[HSE12s] GaMgRhZn (space group F-43m, cubic): density of states within about 0.2 eV of the Fermi level = 0.303 states/eV per atom, mean Fermi velocity = 10.33 10⁵ m/s, elastic constant C11 = 115.5 GPa, elastic constant C12 = 119.7 GPa, elastic constant C44 = 71.13 GPa
[HSE06 hybrid DFT] AlCo2Ta (space group Fm-3m, cubic), -1.5% [110] uniaxial strain: density of states within about 0.2 eV of the Fermi level = 0.145 states/eV per atom, spin polarisation near the Fermi level = 90.58 %, largest spin moment on one atom = 1.368 μB, energy relative to the unstrained cell = 3.136 meV/atom, uniaxial stress, positive in tension = -5.073 GPa [observed: unstrained AlCo2Ta (Fm-3m): ordered moment = 0.75 μB (for Co)]
[DFT (PBEsol)] Cl8PbSn3 (space group Cm, monoclinic): mean electronic relative permittivity = 4.695, long-wavelength refractive index (mean over directions) = 2.167
[r2SCAN meta-GGA] AgTaCl6 (space group R-3), at 1 GPa: lowest optical phonon at the zone centre (negative if imaginary) = 51.58 cm⁻¹
[HSE06 hybrid DFT] HfPd3 (space group Pm-3m, cubic): volume = 15.8 Å³ per atom [observed: HfPd3 (P63/mmc): volume = 15.57 Å³/atom (diffraction)]
[SevenNet-0 (machine-learned potential)] Mn2PdPt (space group P4/mmm, tetragonal) (remark: not the ground state): energy of formation = -0.27 eV per atom
[GAM] BPd3Zr (space group Pm-3m, cubic): density of states within about 0.2 eV of the Fermi level = 0.999 states/eV per atom, shear modulus (Hill average) = 44.31 GPa, Young's modulus (Hill average) = 122.1 GPa, elastic constant C11 = 288.6 GPa, elastic constant C12 = 105.5 GPa, elastic constant C44 = 25.97 GPa
[rVV10] β-arsenic(III) telluride: volume = 29.5 Å³ per atom [observed: As2Te3 (C2/m): volume = 28.47 Å³/atom (diffraction)]
[r2SCAN meta-GGA] Ag2MgS4Sn (space group I-42m, tetragonal): hole mass (harmonic mean over directions) = 0.472 m_e
[DFT (PBEsol)] ordered Ta1.5Nb2.5Pt (space group Amm2, orthorhombic): volume = 17.0 Å³ per atom
[HSE06 hybrid DFT] I4Li2Pb (space group C2/m, monoclinic): calculated smallest direct gap = 3.656 eV
[r2SCAN meta-GGA] AlAsNTl (space group R3m, rhombohedral): elastic constant C33 = 87.38 GPa, elastic constant C44 = 6.84 GPa, Poisson's ratio (Hill average) = 0.374, longitudinal speed of sound in a polycrystal = 3.327 km/s, transverse speed of sound in a polycrystal = 1.493 km/s, elastic Debye temperature = 187.9 K
[r2SCAN meta-GGA] Ca2SiO4 (C2S) (space group C2/c, monoclinic): volume = 13.5 Å³ per atom [observed: Ca2SiO4 (P21/c): volume = 12.32 Å³/atom (diffraction)]
[DFT-LDA] AlMo3Nb3Pt (space group Pmm2, orthorhombic): density of states within about 0.2 eV of the Fermi level = 1.101 states/eV per atom
[r²SCAN-L] BaAu2BAs (space group I4mm): calculated band gap = 0.00 eV
[HSE06 hybrid DFT] CrTa2 (space group P4/nmm, tetragonal): lowest optical phonon at the zone centre (negative if imaginary) = 56.13 cm⁻¹